compound, space group, system, method, theoretical band gap [eV], experiment
CuBaSeF, P4/nmm, -, an optimally tuned hybrid with spin-orbit coupling, 2.90, "band gap = 3.0 eV (298 K, bulk sample, undoped)"
InSbS4, P2/m, -, DFT-HSE06, 1.12, -
Nb₂CaO₄, Pbcm, start: r²SCAN, GW (G0W0@r²SCAN), 2.09, -
HgGdNaF₆, P3, -, DFT-HSE06, 5.38, -
CaGdTh(PO4)3, P1, -, DFT-r2SCAN, 4.28, -
NiIn36Te17Se18, P3m1, -, r²SCAN+rVV10, 0.57, -
ordered ZnTe₀.₂Se₀.₈, R3m, -, G0W0 with spin-orbit coupling, 1.51, -
Ce₄Ge₂Bi, I4̄2d, -, r²SCAN+rVV10, 0.00, -
TiAg₂Tl₂S₄, P4₂/mcm, -, HSE06 with spin-orbit coupling, 1.91, -
Chevrel-phase Mo₆LaSe₈, -, -, DFT-r2SCAN, 0.00, "band gap = 0 eV (Chevrel phase, a metal, no gap)"
chalcopyrite silver gallium selenide, -, -, DD-r²SCANH with spin-orbit coupling, 1.52, band gap = 1.83 eV (direct)
TlGeI₃, Pnma, -, G0W0 with spin-orbit coupling, 2.67, -
C15 Co₂Hf, -, -, DFT-r2SCAN, 0.00, -
Ba3NiO4, R-3c, -, DFT-HSE06, 3.54, -
CdZn2O3, Cmc21, -, DD-r²SCANH with spin-orbit coupling, 2.31, -
Mo₁₇FeN₃₆, Cm, -, DFT-r2SCAN, 0.00, -
CrB-type strontium monogermanide, -, -, DFT-r2SCAN, 0.00, -
Mg₃Sc₄, I4/mmm, -, DFT-PBEsol, 0.00, -
Sn₂TiO₆, P4₂/mnm, start: r²SCAN, GW (G0W0@r²SCAN), 3.97, -
Sr24V15SbO64, R3m, -, DFT-HSE06, 5.24, -
double perovskite ScCa₂SbO₆, -, -, DFT-HSE06, 5.75, -
Y2S3, Fddd, -, DFT-r2SCAN, 2.18, "Y2S3 (monoclinic, P21/m): band gap = 2.58 eV"
SiSe (silicon monoselenide), Cmc2₁, -, HSE06+D3, 1.25, -
Ga₂Pt₄Ca, P4₂/mnm, -, DFT-r2SCAN, 0.00, -
Ti8V15O52(PO4), R3, -, DFT-HSE06, 3.46, -
Ag₃CsSe₂, C2/m, -, DD-r²SCANH with spin-orbit coupling, 1.20, -
NaCsSe, P4/nmm, -, DFT-HSE06, 3.10, -
Bi₂RhLa₅, Pnma, -, r²SCAN+rVV10, 0.00, -
Y₁₆SiC₇S₈, P1̄, -, DFT-HSE06, 0.13, -
Sr4Ta6O19, I23, -, DFT-HSE06, 3.80, -
NbTl₂OF₅, I4mm, -, HSE06+D3, 5.64, -
mullite-type Ga₄Bi₂O₉, -, -, DFT-HSE06, 4.24, band gap = 2.75 eV (powder)